Computed values

| compound | space group | system | theory | remark | result | measured |
|---|---|---|---|---|---|---|
| B$_4$Sb$_3$As | P-43m, cubic | - | GGA-PBE | - | calculated band gap 0.82 eV | - |
| Ni2GeSi | Pmn21 | (010) surface, 16.0 Å film | MACE-MPA-0 (machine-learned potential) | - | surface energy 1.49 J/m^2 | - |
| hexagonal gallium nitride(10-10) surface | - | 11.2 Å thick layer | GGA-PBE | - | electron affinity 4.21 eV | electron affinity = 4.06 eV ((10-10) face, scanning tunnelling spectroscopy in vacuum) |
| C14 TaCo$_2$(10-10) surface | P6$_3$/mmc, hexagonal | 12.4 Å thick layer | PET-OMat-S (machine-learned potential) | - | surface energy 2.63 J/m^2 | - |
| ordered Ca$_5$Zn$_{0.5}$Cd$_{0.5}$O$_6$ | C2/m, monoclinic | - | MACE-MPA-0 (machine-learned potential) | - | B$_0$ 107 GPa | - |
| WMoN2 | Pnnm | (100) surface, 4.9 Å film | GGA-PBE | - | electronic density of states near the Fermi level (within about 0.2 eV) 0.413 states/eV per atom | - |
| NbSiC$_2$ | P6$_3$mc, hexagonal | neutral carbon vacancy defect (next to 1 Nb and 3 Si), calculated in a cell of 32 atoms | LDA | - | electronic density of states near the Fermi level (within about 0.4 eV) 0.450 states/eV per atom | - |
| ordered Mg$_{0.5}$Cd$_{0.25}$Zn$_{0.25}$O | C2/m, monoclinic | substitutional nitrogen impurity at the oxygen site (next to 1 Cd, 3 Mg and 2 Zn), 25% N substitution | HSEsol | doubtful: the moment doesn't fit the electron count, so bands are partly filled on this k-mesh | calculated maximum bandgap in the neighbourhood of the Fermi energy 2.005 eV; calculated highest occupied to lowest unoccupied eigenvalue gap 0.000 eV; net spin magnetisation per cell 0.600 μ_B; largest local spin magnetic moment μ$_{spin}$ 0.302 μ_B | - |
| TiS3 | P21/m | sheet, 2 layers | LDA | - | ionisation energy 5.53 eV | - |
| 3C-aluminum nitride(110) surface | - | 6.2 Å thick layer | RPBE | doubtful: it includes the strain energy of another functional's geometry | surface energy 2.10 J/m^2 | - |
| AgCuO$_4$(110) surface | Imma, orthorhombic | 4.1 Å thick layer | GGA-PBEsol | - | electronic density of states near the Fermi level (within about 0.2 eV) 0.990 states/eV per atom | - |
| titanium monosilicide | Cmmm, orthorhombic | - | r²SCAN | - | electronic density of states near the Fermi level (within about 0.2 eV) 0.523 states/eV per atom; average band velocity magnitude at E$_F$ 4.884 10⁵ m/s | - |